Simulation summary

With r2SCAN+U, we obtain for Cu$_{2}$Co$_{3}$O$_{5}$ in P3m1 a largest atomic moment of 2.33 μB, a magnetisation of 0.00 T and a lead of parallel spins over the best other order of -129 meV per magnetic atom.
Calculations on V$_{5}$Ru$_{2}$Pt$_{3}$ in P2$_{1}$/m with r²SCAN yield a largest atomic moment of 1.24 μB, a magnetisation of 0.00 T and a size of the spin polarisation at Fermi level of 0.00 %.
Calculations on vanadium phosphorus trisulfide in R$\bar{3}$ with r2SCAN+rVV10 yield a largest atomic moment of 2.23 μB, a magnetisation of 0.00 T and a lead of parallel spins over the best other order of -282 meV per magnetic atom.
With r²SCAN, we obtain for Y$_{3}$In$_{5}$S$_{12}$ in P2/c a largest atomic moment of 0.31 μB, a magnetisation of 0.00 T and a lead of parallel spins over the best other order of -92 meV per magnetic atom.
Calculations on CuNi2O4 in P-1 with r2SCAN+U+rVV10 yield a largest atomic moment of 1.02 μB, a magnetisation of 0.00 T and a lead of parallel spins over the best other order of -34 meV per magnetic atom.
Calculations on GeIrO$_{3}$ in Pm with r²SCAN (remark: the magnetic order is undecided) yield a largest atomic moment of 0.23 μB, a magnetisation of 0.02 T, a size of the spin polarisation at Fermi level of 4 % and a lead of parallel spins over the best other order of -6 meV per magnetic atom.
With r²SCAN, we obtain for Sr$_{3}$RhO$_{5}$ in Pnma a largest atomic moment of 0.52 μB, a magnetisation of 0.00 T and a lead of parallel spins over the best other order of -8 meV per magnetic atom.
With r2SCAN+rVV10, we obtain for platinum monocarbide in P312 (remark: the magnetic order is undecided) a largest atomic moment of 0.40 μB, a magnetisation of 0.15 T, a size of the spin polarisation at Fermi level of 20 % and a lead of parallel spins over the best other order of 2 meV per magnetic atom.
With r²SCAN, we obtain for Mn4Ir2H11 in P1 a largest atomic moment of 3.85 μB, a magnetisation of 0.00 T and a lead of parallel spins over the best other order of -144 meV per magnetic atom.
Calculations on CoIr$_{2}$S$_{5}$ in Pmn2$_{1}$ with r2SCAN+rVV10 yield a largest atomic moment of 2.03 μB, a magnetisation of 0.00 T and a size of the spin polarisation at Fermi level of 0.00 %.
Calculations on NiAs-type VTe in P63/mmc with HSE06+D3 yield a largest atomic moment of 2.56 μB, a magnetisation of 0.00 T and a lead of parallel spins over the best other order of -177 meV per magnetic atom.
With r²SCAN, we obtain for SrLaMo in I4/mmm (remark: the magnetic order is undecided) a largest atomic moment of 0.08 μB, a magnetisation of 0.02 T and a size of the spin polarisation at Fermi level of 23 %.
Calculations on τ-Co$_{20}$Al$_{3}$B$_{6}$ with PBEsol yield a largest atomic moment of 1.12 μB, a magnetisation of 0.73 T, a size of the spin polarisation at Fermi level of 55 % and a lead of parallel spins over the best other order of 33 meV per magnetic atom. Experimentally, Co20Al3B6 (Fm-3m) has an ordered moment of 0.6 μB (for Co, thermomagnetic measurement) and a saturation moment per atom of 0.462 μB (tau (Cr23C6 type), per Co atom, extrapolated to 0 K and infinite field).
With r²SCAN, we obtain for Cr3Pd in Cmmm a largest atomic moment of 3.04 μB, a magnetisation of 0.00 T and a size of the spin polarisation at Fermi level of 0.00 %.
Calculations on Ni$_{2}$TiSiO$_{6}$ in Pna2$_{1}$ with r2SCAN+U yield a largest atomic moment of 1.70 μB, a magnetisation of 0.00 T and a lead of parallel spins over the best other order of -3 meV per magnetic atom.
Calculations on Sc$_{3}$N in P6$_{3}$22 with r²SCAN yield a largest atomic moment of 0.26 μB, a magnetisation of 0.33 T, a size of the spin polarisation at Fermi level of 66 % and a lead of parallel spins over the best other order of 22 meV per magnetic atom.
With r²SCAN, we obtain for C14 ScFe$_{2}$ a largest atomic moment of 2.49 μB, a magnetisation of 0.91 T, a size of the spin polarisation at Fermi level of 50 % and a lead of parallel spins over the best other order of 102 meV per magnetic atom. In the lab, it shows a net moment of 0.967 μB/atom (at 4.2 K, by magnetometry).
Calculations on Co$_{2}$NiCu$_{3}$As$_{3}$ in C2/m with r2SCAN+rVV10 yield a largest atomic moment of 1.39 μB, a magnetisation of 0.00 T, a size of the spin polarisation at Fermi level of 0.00 % and a lead of parallel spins over the best other order of -13 meV per magnetic atom.
Calculations on V$_{4}$SiO$_{10}$ in P4$_{2}$/m with r2SCAN+U yield a largest atomic moment of 0.77 μB, a magnetisation of 0.00 T and a lead of parallel spins over the best other order of -10 meV per magnetic atom.
With r²SCAN, we obtain for Co$_{7}$H in R$\bar{3}$m a largest atomic moment of 1.99 μB, a magnetisation of 1.88 T, a size of the spin polarisation at Fermi level of 69 % and a lead of parallel spins over the best other order of 17 meV per magnetic atom.
With r²SCAN, we obtain for Zr$_{2}$WN$_{4}$ in P6$_{3}$/mmc (remark: the magnetic order is undecided) a largest atomic moment of 0.44 μB, a magnetisation of 0.00 T, a size of the spin polarisation at Fermi level of 0.00 % and a lead of parallel spins over the best other order of -1 meV per magnetic atom.
Calculations on CuCo2O4 in Imma with r2SCAN+U yield a largest atomic moment of 2.37 μB, a magnetisation of 0.17 T, a size of the spin polarisation at Fermi level of 23 % and a lead of parallel spins over the best other order of -71 meV per magnetic atom.
Calculations on Ti$_{2}$VO$_{5}$ in Cc with r2SCAN+U yield a largest atomic moment of 1.91 μB, a magnetisation of 0.00 T and a lead of parallel spins over the best other order of -21 meV per magnetic atom.
With r²SCAN, we obtain for manganous oxide in C2/c a largest atomic moment of 4.01 μB and a magnetisation of 0.00 T. In experiments on MnO (Fm-3m), the ordered moment is 5 μB (for Mn, neutron diffraction).